Formula & Space group & Case & Theory & Result & observed \\
\hline
15R-SiC & R3m, #160 & substitutional phosphorus on the carbon site (P$_{\mathrm{C}}$) (site 1 of 5), sublattice concentration 1/20 & GGA-PBEsol & theoretical widest DOS gap near the Fermi level E$_{F}$ 0.808 eV; theoretical E$_{gap}$ (HOMO-LUMO) 0.000 eV & undoped SiC (15R, R3m): band gap = 3.0 eV (indirect) \\
Al$_{2}$GaScO$_{6}$ & R3, #146 & - & HSE06 & theoretical widest DOS gap near the Fermi level E$_{F}$ 6.481 eV; theoretical E$_{gap}$ (HOMO-LUMO) 6.481 eV & - \\
Ga$_{6}$TeSe$_{5}$ & - & two-dimensional (2D) nanosheet & GGA-PBEsol & theoretical widest DOS gap near the Fermi level E$_{F}$ 1.997 eV; theoretical E$_{gap}$ (HOMO-LUMO) 1.997 eV & - \\
TiBi$_{2}$MgS$_{6}$ & R3, #146 & substitutional cadmium on the bismuth site (Cd$_{\mathrm{Bi}}$) (site 2 of 2), sublattice concentration 1/6 & LDA & theoretical widest DOS gap near the Fermi level E$_{F}$ 0.744 eV; theoretical E$_{gap}$ (HOMO-LUMO) 0.000 eV & - \\
Be$_{2}$CsBO$_{3}$F$_{2}$ & R32, #155 & neutral boron vacancy (V$_{\mathrm{B}}$), 36-atom simulation cell & B3LYP & theoretical widest DOS gap near the Fermi level E$_{F}$ 4.536 eV; theoretical E$_{gap}$ (HOMO-LUMO) 0.000 eV; total magnetization of the cell 3 μB; maximum site-projected spin moment 0.776 μB & undoped Be2CsBO3F2 (R32): optical gap = 8.23 eV (UV absorption edge) \\
ordered ZnS$_{0.8}$Se$_{0.2}$ & I$\bar{4}$, #82 & - & WC & theoretical widest DOS gap near the Fermi level E$_{F}$ 1.669 eV; theoretical E$_{gap}$ (HOMO-LUMO) 1.669 eV & - \\
ZrSn3S8 & R-3m & - & PBE0@PBE & theoretical widest DOS gap near the Fermi level E$_{F}$ 2.275 eV; theoretical E$_{gap}$ (HOMO-LUMO) 2.275 eV & - \\
VBi$_{2}$AsO$_{8}$ & C2, #5 & substitutional silicon on the bismuth site (Si$_{\mathrm{Bi}}$) (site 2 of 2), sublattice concentration 1/4 & PBE0 & theoretical widest DOS gap near the Fermi level E$_{F}$ 2.121 eV; theoretical E$_{gap}$ (HOMO-LUMO) 0.000 eV & - \\